pyroxene-type GaBiO3, +2.4% uniaxial strain parallel to [001] | r2SCAN | lattice constant a: 5.421 angstrom | cell length b: 5.091 angstrom | lattice parameter c: 10.21 angstrom | mass density: 7.702 g/cm3 | average nearest-neighbor distance: 1.918 angstrom | smallest first-neighbour distance of gallium: 1.849 angstrom; vs measured: GaBiO3 (Pcca): a = 5.416, b = 5.133, c = 9.937 Å (time-of-flight neutron powder diffraction, on the paper's own axes)
TiTaNb2Si2 (space group No. 71) | r2SCAN+SOC | volume per atom: 16.1 Å³/atom
Rb4KH5 (space group R-3m) | r2SCAN+SOC (remark: doubtful) | harmonic average of the effective mass of holes over crystal directions: 1.024 m_e
ZnLa2Ca (space group No. 123) | r2SCAN+SOC | near-Fermi-level density of states (DOS, window half-width ≈ 0.2 eV): 1.072 states/eV per atom | mean magnitude of the group velocity on the Fermi surface: 2.534 10⁵ m/s
Al3NAs2 (space group No. 119), +1.5% uniaxial strain parallel to [110] | HSE06 | theoretical lowest direct band-gap energy E_dir: 1.044 eV
Pb2CdSnTe4 (space group R3m), +2% uniaxial strain along [0001], other dimensions held | PBEsol (remark: without LO-TO splitting) | highest-frequency Γ mode without LO–TO splitting: 126 1/cm
TiZr3Se2Te6 (space group No. 10), biaxially strained by +2% in the (001) plane | r2SCAN+D3(BJ) (remark: without LO-TO splitting) | highest-frequency Γ mode without LO–TO splitting: 238 1/cm
Ni2ZrLaGe2 (space group No. 164) | HSE06 | K0: 116 GPa
GaTi4C2Se (space group No. 187) | r2SCAN+SOC | volume per atom: 13.6 Å³/atom
Ti3Fe3Ir3InGa2 (space group Imm2) | PBEsol | near-Fermi-level density of states (DOS, window half-width ≈ 0.4 eV): 0.399 states/eV per atom | isotropic shear modulus μ (Hill approximation): 107.0 GPa | E_Hill: 277.4 GPa | highest zone-center phonon frequency of the computed cell: 300.3 1/cm | TiFeIrGa–TiFeIrIn mixing energy (F-43m endmembers as reference): 8.710 meV atom⁻¹ | νH: 0.297
InCuSc (space group No. 216) | optB88-vdW (remark: without LO-TO splitting) | highest-frequency Γ mode without LO–TO splitting: 204 1/cm
AuNi2ZnN (space group No. 123) | PBEsol | bulk resistivity at room temperature: 47.1 uOhm cm
Ag2Cu (space group I4/mmm) | SevenNet-l3i5 (machine-learned potential) | lowest zone-centre optic mode frequency (negative when imaginary): 92.99 1/cm
AlAgSeTe (space group No. 24) | PET-MAD-S 1.6 (machine-learned potential) | formation energy from the elements: -0.58 eV per atom
AlPt2Sr2 (space group No. 71) | PBEsol | near-Fermi-level density of states (DOS, window half-width ≈ 0.2 eV): 0.457 states/eV per atom | directionally averaged bare plasma frequency: 4.020 eV | ρ × λ (directional average): 18.69 10⁻¹⁶ Ω m²
Zn2RuSc2 (space group No. 139) | PBEsol | formation energy from the elements: -0.42 eV per atom
GaInO3 II, -0.75% uniaxial strain parallel to [11-20] | PBEsol | volume per atom: 11.5 Å³/atom; vs measured: unstrained GaInO3 (P63/mmc): volume = 11.42 Å³/atom (diffraction)
AlAgRb2Cl6 (space group No. 225) | rSCAN (remark: doubtful: it includes the strain energy of another functional's geometry) | formation energy from the elements: -1.77 eV per atom
Ga5PAsSb3 (space group R3m), -0.8% biaxial strain in the (10-10) plane | PBEsol (remark: without LO-TO splitting) | highest-frequency Γ mode without LO–TO splitting: 344 1/cm
SnCa3Se4 (space group No. 123), -2.4% (001) biaxial strain, out-of-plane dimension fixed | HSE06 | theoretical lowest direct band-gap energy E_dir: 0.498 eV | E_strain: 14.28 meV atom⁻¹ | ⟨σ∥⟩ (tension positive): -3.837 GPa
AlMoMnW (space group No. 216) | SCAN | near-Fermi-level density of states (DOS, window half-width ≈ 0.2 eV): 0.856 states/eV per atom | mean magnitude of the group velocity on the Fermi surface: 2.859 10⁵ m/s | spin polarization around the Fermi energy: -19.79 % | largest local magnetic moment (spin contribution): 3.216 μB
SnMg4SSe4 (space group No. 160) | PBEsol (remark: without LO-TO splitting) | highest-frequency Γ mode without LO–TO splitting: 321 1/cm
Zr2S3Se (space group Pm) | r2SCAN+rVV10 | volume per atom: 23.4 Å³/atom
Lu2MgGeO6 (space group No. 148) | HLE16 | electron effective mass m*: 0.58 m_e
HgPb3S2Te2 (space group Cm) | PBEsol | formation energy from the elements: -0.26 eV per atom
ThLaN2I (space group No. 11), 1 GPa | MACE-MPA-0 (machine-learned potential) (remark: without LO-TO splitting) | highest-frequency Γ mode without LO–TO splitting: 558 1/cm
SnInAu2 (space group No. 160) | r2SCAN (remark: doubtful) | mean magnitude of the group velocity on the Fermi surface: 10.80 10⁵ m/s
Be2LiNaAs2 (space group No. 164) | PBEsol | lowest zone-centre optic mode frequency (negative when imaginary): 74.68 1/cm | orientation-averaged phonon thermal conductivity at 300 K: 5.773 W/m·K | κL (⊥ c, 300 K): 8.026 W/m·K | mean phonon thermal conductivity κph at 300 K, excluding phonon-isotope scattering: 5.778 W/m·K
RhLaGe (space group No. 129) | PBEsol | lowest zone-centre optic mode frequency (negative when imaginary): 91.43 1/cm | phonon-limited in-plane resistivity ρab at 300 K: 59.15 uOhm cm | phonon-limited resistivity along the c axis at 300 K: 56.23 uOhm cm | electron-phonon mass enhancement parameter λ: 0.316 | electron mean free path (EMFP) at 300 K: 6.193 nm
NiCuO2 (space group No. 12), biaxially strained by -1% in the (001) plane | LDA | theoretical Eg: 0.00 eV; vs measured: NiCuO2 (phase not stated): band gap = 2.4 eV (sol-gel film on p-Si)
Ba2IrZnN (space group P4/mmm), +2% uniaxial strain along [110] | N12 | lowest zone-centre optic mode frequency (negative when imaginary): -42.16 1/cm
geikielite (magnesium titanate) (space group No. 148) | r2SCAN | isotropic shear modulus μ (Hill approximation): 97.23 GPa | E_Hill: 247.8 GPa | c11: 349.1 GPa | c12: 147.5 GPa | c13: 95.68 GPa | c33: 289.6 GPa